DFT results

Br3F in Cmc21
functional: PBEsol+D3
remark: without LO-TO splitting
maximum zone-center phonon frequency (no LO-TO splitting): 405 cm⁻¹

barium sulfate (BaSO4) in I41/amd
functional: PET-OMat-S (machine-learned potential)
remark: without LO-TO splitting
maximum zone-center phonon frequency (no LO-TO splitting): 1045 cm⁻¹
experiment: BaSO4 (Pnma): highest zone-centre phonon = 1167 cm⁻¹ (Raman)

RuW2Ti2 in I4/mmm
functional: DFT-HSE06
remark: without LO-TO splitting
maximum zone-center phonon frequency (no LO-TO splitting): 353 cm⁻¹

Al6Ga3ZrHf2 in Fmmm, at 2 GPa
functional: DFT-PBEsol
remark: without LO-TO splitting
maximum zone-center phonon frequency (no LO-TO splitting): 349 cm⁻¹

NbTa2CN2 in Pm
functional: DFT-HSE06
remark: without LO-TO splitting
maximum zone-center phonon frequency (no LO-TO splitting): 751 cm⁻¹

PdO2 in P-3m1
functional: PET-MAD-S 1.6+D3(BJ) (machine-learned potential)
remark: without LO-TO splitting
maximum zone-center phonon frequency (no LO-TO splitting): 558 cm⁻¹

Ru3Nb2La in P4/mmm, (100)-plane biaxial strain: +2.4%, cell clamped out of plane
functional: DFT-PBEsol
remark: without LO-TO splitting
maximum zone-center phonon frequency (no LO-TO splitting): 249 cm⁻¹

HfZrCo2As2 in P-4m2
functional: PBEsol+U
remark: without LO-TO splitting
maximum zone-center phonon frequency (no LO-TO splitting): 269 cm⁻¹